DFT results

crystal & space group & case & theory & remark & result & lab value \\
\hline
rutile SnO2 & P42/mnm & at 1.5 GPa & GGA-PBEsol & - & hole conductivity effective mass (directional harmonic mean) 1.408 m_0; G$_{VRH}$ 86.98 GPa; VRH Young's modulus 227.6 GPa; C11 233.5 GPa; C12 172.2 GPa & SnO2 (P42/mnm) at ambient pressure: shear modulus = 101.8 GPa (single crystal, average of measured elastic constants), Young's modulus = 262 GPa (single crystal, Voigt-Reuss-Hill average of ultrasonic elastic constants); SnO2 (cassiterite (rutile structure), P42/mnm) at ambient pressure: C11 = 261.7 GPa (298 K), C12 = 177.2 GPa (298 K) \\
ordered Ge$_{0.25}$Si$_{0.75}$ & No. 156 & +1.6% equibiaxial strain in (0001) & GGA-PBEsol & doubtful: the gap is so narrow that the bands may be inverted & hole conductivity effective mass (directional harmonic mean) 0.184 m_0 & - \\
ordered Mg$_{0.25}$Zn$_{0.75}$O & No. 215 & - & GGA-PBE & - & hole conductivity effective mass (directional harmonic mean) 0.613 m_0 & - \\
ZnTe & F-43m & -3.6% biaxial strain in the (001) plane, other dimensions held & LDA & - & hole conductivity effective mass (directional harmonic mean) 0.186 m_0 & unstrained ZnTe (F-43m): hole mass = 0.65 m_e (298 K) \\
CaMg$_2$Sb$_2$ & No. 164 & -1% equibiaxial strain in (0001) & WC & - & hole conductivity effective mass (directional harmonic mean) 0.221 m_0 & - \\
α-cristobalite silica & No. 92 & - & r²SCAN & - & hole conductivity effective mass (directional harmonic mean) 1.825 m_0 & - \\
wurtzite zinc oxide & - & +1.6% (0001) biaxial strain, out-of-plane dimension fixed & GGA-PBE & - & hole conductivity effective mass (directional harmonic mean) 0.446 m_0 & unstrained ZnO (wurtzite, P63mc): hole mass = 0.59 m_e (single value) \\
InBN2 & P-4m2 & - & LDA & - & hole conductivity effective mass (directional harmonic mean) 0.340 m_0 & - \\
T2-MgAl$_2$C$_2$ & No. 164 & ε_[11-20] = +1%, uniaxial & mBJ & doubtful & hole conductivity effective mass (directional harmonic mean) 0.656 m_0 & - \\
ordered GaAs$_{0.25}$P$_{0.75}$ & No. 215 & - & LDA & - & hole conductivity effective mass (directional harmonic mean) 0.171 m_0; ΔE$_{mix}$ vs. F-43m GaAs and F-43m GaP 5.084 meV per atom & - \\
zinc-blende gallium phosphide & - & - & GGA-PBE & - & hole conductivity effective mass (directional harmonic mean) 0.197 m_0 & hole mass = 0.62 m_e (zincblende) \\
BGaP$_2$ & No. 115 & - & mBJ & - & hole conductivity effective mass (directional harmonic mean) 0.306 m_0 & - \\
alpha-alane & - & - & GLLB-SC & doubtful & hole conductivity effective mass (directional harmonic mean) 1.338 m_0 & - \\
CsCl-type cesium iodide & No. 221 & - & SCAN & - & hole conductivity effective mass (directional harmonic mean) 0.988 m_0 & - \\
MgZnO2 & P4/mmm & +2.4% biaxial strain in the (001) plane & GGA-PBEsol & - & hole conductivity effective mass (directional harmonic mean) 0.742 m_0; G$_{VRH}$ 86.87 GPa; VRH Young's modulus 218.9 GPa; C11 253.9 GPa; C12 50.47 GPa & - \\
BaCO3 & R3m & +1.5% uniaxial strain along [0001] & GGA-PBE & doubtful & hole conductivity effective mass (directional harmonic mean) 2.422 m_0 & - \\
zinc-blende indium phosphide & No. 216 & - & TPSS & - & hole conductivity effective mass (directional harmonic mean) 0.117 m_0 & hole mass = 0.4 m_e (averaged) \\
half-Heusler TiNiSi & - & - & LDA & - & hole conductivity effective mass (directional harmonic mean) 1.154 m_0 & - \\
NaTaN$_2$ & No. 166 & -2.4% (11-20) biaxial strain, out-of-plane dimension fixed & rev-vdW-DF2 & - & hole conductivity effective mass (directional harmonic mean) 0.376 m_0 & - \\
Cs$_4$H$_3$F & No. 221 & - & WC & - & hole conductivity effective mass (directional harmonic mean) 0.593 m_0 & - \\
antifluorite potassium telluride & - & -1% equibiaxial strain in (001) & r²SCAN & doubtful & hole conductivity effective mass (directional harmonic mean) 2.587 m_0 & - \\
hexagonal lithium phosphide & No. 194 & +0.5% equibiaxial strain in (11-20) & GGA-PBEsol & - & hole conductivity effective mass (directional harmonic mean) 0.644 m_0; G$_{VRH}$ 34.70 GPa; VRH Young's modulus 80.57 GPa; E$_{strain}$ 0.235 meV per atom; ⟨σ$_∥$⟩ (tension positive) 0.516 GPa & - \\
B2PSb & P-4m2 & - & rSCAN & - & hole conductivity effective mass (directional harmonic mean) 0.228 m_0 & - \\
BN & F-43m & -1% biaxial strain in the (111) plane & GLLB-SC & - & hole conductivity effective mass (directional harmonic mean) 0.555 m_0 & - \\
fluorite-type strontium chloride & No. 225 & - & rSCAN & - & hole conductivity effective mass (directional harmonic mean) 1.077 m_0 & - \\
GePbC$_2$ & No. 115 & - & LDA & - & hole conductivity effective mass (directional harmonic mean) 0.284 m_0; G$_{VRH}$ 114.1 GPa; VRH Young's modulus 274.1 GPa; C11 330.2 GPa; C12 30.54 GPa & - \\
tetragonal AuBr3Cs & I4/mmm & in the CsAuI3 lattice & r2SCAN+D4 & - & hole conductivity effective mass (directional harmonic mean) 0.425 m_0 & - \\
Ga$_2$AlN$_3$ & No. 156 & - & r²SCAN & - & hole conductivity effective mass (directional harmonic mean) 0.486 m_0 & - \\
ordered In$_{0.5}$Al$_{0.5}$N & No. 156 & - & WC & - & hole conductivity effective mass (directional harmonic mean) 0.388 m_0 & - \\
3C-silicon carbide & - & +4.5% equibiaxial strain in (110) & GGA-PBEsol & - & hole conductivity effective mass (directional harmonic mean) 0.493 m_0; G$_{VRH}$ 168.8 GPa; VRH Young's modulus 374.2 GPa; E$_{strain}$ 67.15 meV per atom; ⟨σ$_∥$⟩ (tension positive) 21.68 GPa & unstrained SiC (3C, F-43m): hole mass = 0.45 m_e; unstrained SiC (F-43m): Young's modulus = 450 GPa (polycrystal, CVD, average of commercial grades); unstrained SiC (β, ZnS type, F-43m): shear modulus = 168 GPa \\
ordered Ge$_{0.5}$Si$_{0.5}$C & No. 160 & +1.6% equibiaxial strain in (0001) & GFN1-xTB (tight binding) & - & hole conductivity effective mass (directional harmonic mean) 0.451 m_0; E$_{strain}$ 7.677 meV per atom; ⟨σ$_∥$⟩ (tension positive) 6.131 GPa & - \\
delafossite copper gallium oxide & No. 166 & ε_[0001] = +3.6%, uniaxial & LDA & doubtful & hole conductivity effective mass (directional harmonic mean) 0.968 m_0 & - \\